monoclinic Cs4 O4 Rh1(010) surface (space group C2/m, monoclinic), thickness t = 13.2 Å
functional: HISS
remark: doubtful: it includes the strain energy of another functional's geometry
surface energy: 0.43 J/m2

trigonal Ga7 In1 Se5 Te3 (space group P3m1, trigonal), gallium-site tin (Sn_Ga) (site 3 of 7), 1 out of 21
functional: DFT-LDA
computed gap between filled and empty levels: 0.000 eV

monoclinic Cu8 Ti3 (space group C2/m, monoclinic)
functional: PET-OMat-S (machine-learned potential)
formation energy: -0.06 eV/atom

V2CoPd (space group P4/mmm)
functional: DFT (PBEsol)
elastic constant C13: 166.5 GPa
elastic constant C33: 374.2 GPa
elastic constant C44: 130.3 GPa
Poisson's ratio (Hill average): 0.321
longitudinal speed of sound in a polycrystal: 6.373 km/s
transverse speed of sound in a polycrystal: 3.273 km/s

tetragonal Au1 Cu1 Ge2 La1(100) surface (space group I-4m2, tetragonal), thickness t = 8.5 Å
functional: r2SCAN meta-GGA
computed band gap: 0.00 eV

tetragonal potassium manganese trichloride (KMnCl3) (space group P4/mbm, tetragonal)
functional: HSE06 hybrid DFT
remark: not the ground state
computed band gap: 3.93 eV

tetragonal Sb5 Sc4 Ti1(110) surface (space group I4/mmm, tetragonal), thickness t = 11.5 Å
functional: r2SCAN meta-GGA
surface energy: 0.54 J/m2

Ti9Zn3C2N (space group P-3m1)
functional: HSE06 hybrid DFT
remark: doubtful: it includes the strain energy of another functional's geometry
energy of mixing from Ti3ZnN and Ti3ZnC in the Pm-3m structure: -2.164 meV/atom

tetragonal Ga2 Hf1 Zr2(100) surface (space group P4/mbm, tetragonal), thickness t = 7.2 Å
functional: v2-sregTM
work function: 3.85 eV

orthorhombic Ba1 O6 Pb1 Sn1 Ti1 (space group Pmmm, orthorhombic)
functional: r2SCAN meta-GGA
formation energy: -2.52 eV/atom

NaPoSe2 (space group I41/amd), (001) surface, 11.9 Å film
functional: PET-MAD-S 1.6 (machine-learned potential)
surface energy: 0.34 J/m2

monoclinic La1 Nb2 O6 (space group C2/m, monoclinic)
functional: BEEF-vdW
remark: doubtful: it includes the strain energy of another functional's geometry
formation energy: -2.97 eV/atom

orthorhombic ytterbium dibromide (YbBr2) (space group Pnnm, orthorhombic)
functional: r2SCAN meta-GGA
volume: 31.6 Å³/atom
experimental value: volume 33.46 Å³/atom (diffraction)

hexagonal Co6 Ir1 (space group P-6m2, hexagonal), cobalt-site palladium (Pd_Co) (site 4 of 7), 8.33% Pd-doped
functional: DFT (PBEsol)
density of states within about 0.4 eV of the Fermi level: 1.095 states/eV per atom
spin polarisation near the Fermi level: -27.56 %
net spin moment of the cell: 18.15 μB
largest spin moment on one atom: 1.794 μB

MnAuO3 (space group P21/m), (100) surface, 4.4 Å film
functional: HISS
remark: not the ground state
largest spin moment on one atom: 3.490 μB

rhombohedral Cr2 Hf1 N5 Ti2 (space group R3m, rhombohedral)
functional: HSE06 hybrid DFT
largest spin moment on one atom: 2.511 μB

orthorhombic Bi1 Ga1 O3(001) surface (space group Pcca, orthorhombic), thickness t = 14.9 Å
functional: DFT (PBEsol)
surface energy: 1.29 J/m2

tetragonal vanadium monoboride (VB) (space group I41/amd, tetragonal)
functional: r2SCAN meta-GGA
lattice constant a: 2.991 Å
lattice constant c: 16.07 Å
density: 5.707 g/cm³
mean distance to the nearest neighbour: 2.013 Å
shortest distance between two atoms: 1.800 Å
experimental value: VB (Cmcm): density 5.6 g/cm³ (specific gravity)

AgCdInSe3 (space group Cm), (010) surface, 4.3 Å film
functional: DFT (PBEsol)
surface energy: 0.28 J/m2

HfZrBi (space group I4mm), (100) surface, 11.2 Å film
functional: optB86b-vdW
density of states within about 0.2 eV of the Fermi level: 1.008 states/eV per atom

hexagonal Au3 Cu2 Zr3 (space group P-62m, hexagonal), zirconium-site niobium (Nb_Zr), 1 out of 9
functional: SG4
remark: doubtful: it includes the strain energy of another functional's geometry
substitution energy: 1.07 eV

orthorhombic In1 Mg1 Sc3(001) surface (space group Cmcm, orthorhombic), thickness t = 9.3 Å
functional: r2SCAN meta-GGA
surface energy: 1.18 J/m2

tetragonal Ba1 Gd2 O5 Pd1(101) surface (space group P4/mbm, tetragonal), thickness t = 4.4 Å
functional: HSE06 hybrid DFT
electron affinity: 2.30 eV

ZnO (space group I4cm), (110) surface, 13.5 Å film
functional: r2SCAN meta-GGA
surface energy: 1.08 J/m2